RbIO4 (I41/a): calculated and measured properties

Volume. In the lab it is 19.04 Å³/atom (diffraction). Calculations give 19.75 Å³/atom with hybrid DFT (HSE06), 19.05 Å³/atom with DFT (r2SCAN), 20.7 Å³/atom with SevenNet-0 (machine-learned potential), 18.33 Å³/atom with r2SCAN+rVV10, 19.2 Å³/atom with DFT-PBEsol, 21.07 Å³/atom with MACE-MPA-0 (machine-learned potential), 19 Å³/atom with rev-vdW-DF2, 20.71 Å³/atom with DFT-PBE and 19.8 Å³/atom with PBE0.

Highest zone-center phonon (calculated without LO-TO splitting). Experiment gives 853.3 cm⁻¹ (powder, 293 K, Raman). Calculations give 859 cm⁻¹ with DFT (r2SCAN) and 809.9 cm⁻¹ with DFT-PBE.

Lattice constant a. In the lab it is 5.886 Å (scheelite type). Calculations give 6.06 Å with DFT-PBE and 6.003 Å with hybrid DFT (HSE06).